Within r²SCAN+D3(BJ), C4H10 (No. 14) (at 4 GPa) is found to have a volume of 6.0 Å^3/atom.

Ti8Fe6IrPt (No. 139) was studied in r2SCAN, where its volume equals 13.3 Å^3/atom.

kesterite CZGSe was studied in r2SCAN, where its volume equals 21.8 Å^3/atom. Measurements on Cu2ZnGeSe4 (I-42m) find a volume of 21.73 Å³/atom (diffraction).

NbFeNi (No. 28) was studied in r2SCAN, where its volume equals 13.3 Å^3/atom.